- BaP2Pd in Cmcm: r2SCAN volume 21.3 A^3/atom
- Cu3O4Zn in Pm-3m: rVV10 volume 9.9 A^3/atom
- AlGaNP in R3m, -0.5% biaxial strain parallel to (0001): MACE-MPA-0 (machine-learned potential) volume 15.8 A^3/atom
- AlB2Hf4Te in P-6m2: MACE-MPA-0 (machine-learned potential) volume 18.2 A^3/atom
- AuCu in Pmma: PET-OMAD-S (machine-learned potential) volume 14.2 A^3/atom; vs lab value: AuCu (P4/mmm): volume 14.39 Å³/atom (diffraction)
- Nb2C in P-3m1, +2.4% biaxial strain in the (10-10) plane: SevenNet-0 (machine-learned potential) volume 14.7 A^3/atom
- PdPtH6 in R-3: PBEsol volume 8.1 A^3/atom
- CdPt3 in Pm-3m: PBEsol volume 15.8 A^3/atom
- Cs2KCo3Se6 in C2/m, -1.2% biaxial strain in the (100) plane: r2SCAN volume 22.7 A^3/atom
- 1T-HfS2 in P-3m1, at 2 GPa: rVV10 volume 21.7 A^3/atom
- GeSi2 in P-3m1, at 0.5 GPa: GFN1-xTB (tight binding) volume 22.6 A^3/atom
- Cs2SiZn in Cmcm: AM05 volume 37.3 A^3/atom
- Mg3Zn2O5 in C2/m, -1.5% biaxial strain in the (010) plane: r2SCAN+D3(BJ) volume 9.1 A^3/atom
- TiMo3 in Fm-3m: r2SCAN volume 15.6 A^3/atom
- BiCa2MgSb in Cmc21: r2SCAN+D4 volume 30.2 A^3/atom
- CdF6Si in R-3, -2% biaxial strain parallel to (10-10): SevenNet-0 (machine-learned potential) volume 13.3 A^3/atom
- O3Te in Pnnm: r2SCAN+D3(BJ) (remark: doubtful) volume 11.7 A^3/atom; vs lab value: O3Te (R-3c): volume 11.27 Å³/atom (diffraction)
- AsBiPSbY4 in P2/m: HSE06 volume 26.8 A^3/atom
- Mg2O6SrTe in R-3: PET-OMat-S+D3(BJ) (machine-learned potential) volume 12.8 A^3/atom
- Rh3Zn in Pm-3m: r2SCAN volume 13.6 A^3/atom
- Ag2SnCdCl6 in R3: MS1 volume 26.4 A^3/atom
- AsLi2NbO6 in R-3: PBEsol volume 9.6 A^3/atom
- BeNaSb in P63/mmc: r2SCAN volume 23.2 A^3/atom; vs lab value: volume 23.10 Å³/atom (diffraction)
- half-Heusler BiNiSc: LDA volume 18.8 A^3/atom
- TiIrAs in P-62m: HSE06 volume 15.0 A^3/atom
- AuGa6La in P4/mmm: PBEsol volume 19.3 A^3/atom
- HfNbSi in Ima2: PET-OMat-S (machine-learned potential) volume 17.5 A^3/atom
- Cd2STe4Zn3 in R3m: Stillinger-Weber (force field) volume 28.4 A^3/atom
- Li6S2Se in I4/mmm, -0.75% biaxial strain parallel to (001): PBEsol volume 15.7 A^3/atom
- BrH2I3Tl2 in Fmm2, +0.5% biaxial strain parallel to (001): HSE06 volume 34.5 A^3/atom
- pyrochlore-type In2O7Si2: r2SCAN volume 9.5 A^3/atom; vs lab value: In2O7Si2 (C2/m): volume 11.89 Å³/atom (300 K, diffraction)
- GeSiW2 in P2/m: PBEsol volume 14.8 A^3/atom